Computed values

Within DFT (r2SCAN), the Ca-Cu-Zn compound CaCuZn4 [P-6m2] is found to have a V/N of 17 Å³/atom.
Within r2SCAN+U, NaMnIO6 [P312] (remark: the magnetic order is undecided) is found to have a magnetic moment per atom of 0.3 μB per atom.
In the lab, NbNaO3 (perovskite, Pbcm) shows a static permittivity of 350. Within DFT (r2SCAN), ilmenite-type NbNaO3 [R-3] is found to have a static dielectric constant κ of 14.
ZrO2 (zirconium oxide) [Pca21] (temperature: 600) was studied in DFT (r2SCAN), where its 4-phonon to total scattering rate ratio for heat-carrying modes (phonon BTE, r2SCAN, 600 K) equals 6 % and its mean free path above which phonons carry half of the heat at 600 K (Boltzmann transport, r²SCAN) equals 12.6 nm.
RbNi2P2 (rubidium nickel phosphide) [I4/mmm] was studied in phonons alone in r2SCAN, at 300 K, where its electronic mean free path ℓ at T = 300 K calculated with r²SCAN equals 5.5 nm.
Within DFT (r2SCAN), ordered MoGa0.5Al0.5B [Amm2] is found to have a magnetic moment per atom of 0.0 μB per atom.
LaBiO2Br2 [P21/m] was studied in r2SCAN+D4, where its formation energy equals -2.3 eV per atom.
HgZrO3 (mercury zirconium oxide) [C2/m] was studied in r2SCAN+D4, where its lowest optical phonon frequency equals 55 1/cm, its top of the phonon spectrum at Γ with the LO–TO correction applied equals 794 1/cm, its summed width of the hyperbolic frequency windows equals 499 1/cm and its lowest IR-active phonon frequency equals 104 1/cm.
Within DFT (r2SCAN), Cs3PO4 [Pmmn] is found to have a magnetic moment per atom of 0.0 μB per atom.
Within r2SCAN+rVV10, from the Fermi surface, Ba2Pt2I (barium platinum iodide) [P63/mmc] is found to have a direction-averaged plasma frequency of 2.33 eV.
Th2Sb3Se [P4mm] was studied in DFT (PBEsol), where its ρ_calc equals 9.19 g/cm3 and its electronic density of states at the Fermi level N(E_F) equals 0.24 per eV per atom.
In experiments on AlTaO4 (alumotantite, Pbcn), the density is 7.47 g/cm³. AlTaO4 (aluminum tantalum oxide) [C2/m] was studied in r2SCAN+rVV10, where its ρ_calc equals 6.44 g/cm3, its E_hull (compound itself excluded from the hull) equals 28 meV per atom and its atomisation energy per atom equals 7.15 eV per atom.
BaPdBiTe (barium palladium bismuth telluride) [P4/nmm] was studied in a learned potential, on a structure that the potential relaxed and DFT didn't, where its V_MLIP (MLIP-relaxed geometry, not DFT-relaxed) equals 30.90 Å³/atom, its energy of formation ΔE_f from a machine-learned interatomic potential at the geometry optimized with that potential rather than DFT equals -1.023 eV per atom and its machine-learned force field energy above the hull of competing phases (MLFF-optimised geometry, not optimised by DFT) equals 174 meV per atom.
Within DFT (r2SCAN), TlIBr2 [R-3m] is found to have an ion-clamped dielectric constant (r²SCAN) of 5.49.
Within DFT (r2SCAN), Nb2TiB4C [R-3m] is found to have a highest zone-centre vibrational wavenumber excluding the longitudinal-optical (LO) shift of 840 1/cm, a lowest optical phonon frequency of 163 1/cm and a root-mean-square vibrational frequency of 508 1/cm.
Within DFT (PBEsol), SrIn3Ge [I4mm] (compare: mixture) is found to have a PBEsol equilibrium volume of 27.07 Å³/atom and an E_f (PBEsol) of -0.271 eV per atom.
Within DFT (r2SCAN), γ-LiBO2 is found to have a largest squared coupling factor of the longitudinal thickness mode of 1.0 %, a maximum longitudinal piezoelectric strain coefficient of 2.3 pC/N, a piezoelectric coefficient e_33 along the direction of its maximum of 0.52 C m⁻², a maximum longitudinal piezoelectric voltage coefficient of 32.9 mV m/N, a hydrostatic piezoelectric coefficient d_h of 0.0 pC/N and a largest shear component of the piezoelectric tensor d_ij of 11.4 pC/N.
SrGa2N2 (strontium gallium nitride) [R-3m] was studied in DFT (r2SCAN), where its magnetic moment per atom equals 0.0 μB per atom.
CsLa2CuTeS3 [Cmcm] was studied in hybrid DFT (HSE06), where its calculated minimum vertical gap between the valence and conduction bands equals 2.39 eV.
Within r2SCAN+rVV10, Ga2ZnSiP4 [I-42m] is found to have a calculated minimum vertical gap between the valence and conduction bands of 1.70 eV.
Within r2SCAN+rVV10, SnO2H2 [C2/c] is found to have a ρ_calc of 4.44 g/cm3, an E_hull (compound itself excluded from the hull) of 56 meV per atom and an atomisation energy per atom of 3.94 eV per atom.
Within r2SCAN+rVV10, from the optical spectrum, Lu2OsCF2 [Immm] is found to have a conduction-electron plasma energy of 4.15 eV.
Within r2SCAN+rVV10, CsAgTe (cesium silver telluride) [P63/mmc] is found to have a formation energy of -0.8 eV per atom.
Within hybrid DFT (HSE06), ordered GeTe0.25Se0.75 [P3m1] is found to have a calculated minimum vertical gap between the valence and conduction bands of 0.29 eV.
Within DFT (r2SCAN), CaNi2P2 [I4/mmm] is found to have a room-temperature resistivity of 14 μΩ·cm.
CaMg2I3Br3 [P31m] was studied in r2SCAN+rVV10, where its magnetic moment per atom equals 0.0 μB per atom.
Within DFT (r2SCAN), Na2Pb2O3 (sodium lead oxide) [R3c] is found to have a hole effective mass in the heaviest direction of 5.91 m_0, an energy separation between the highest and second-highest valence bands at the VBM k-point of 0.02 eV, a minimum CB to CB+1 separation ΔE_min around the CBM of 0.37 eV, a minimum splitting between the top two valence bands near the VBM of 0.00 eV and an averaged effective mass of the heavier carrier type (electron or hole) of 1.40 m_0.
SnBa4S4F4 [I-42m] was studied in DFT (PBEsol), where its formation energy equals -2.5 eV per atom.
Within DFT (r2SCAN), AlBaBS4 [I222] is found to have a formation energy of -1.4 eV per atom.
Within hybrid DFT (HSE06), PbAu2C4N4 [I4/mmm] is found to have a calculated E_gap of 0.7 eV.
Within DFT (r2SCAN), Ni3GaC (nickel gallium carbide) [Pm-3m] is found to have a formation energy of -0.1 eV per atom.
Measurements on BaCN2 (tetragonal, I4/mcm) find a highest zone-centre phonon of 1960 cm⁻¹ (powder, FT-IR). Within DFT (r2SCAN), BaCN2 [R-3m] is found to have a highest zone-centre vibrational wavenumber excluding the longitudinal-optical (LO) shift of 2002 1/cm, a frequency of the most intense Raman mode in the 120–400 cm⁻¹ range of 205 1/cm, a scattering efficiency S of the strongest band at Raman shifts from 120 to 400 cm⁻¹ of 791.4 10⁻⁹ per cm and steradian, a total Raman scattering efficiency in the 120–400 cm⁻¹ range (excluding LO modes) of 791.4 10⁻⁹ per cm and steradian and an integrated intensity of the strongest Raman peak between 120 and 400 cm⁻¹ relative to the whole spectrum of 88 %.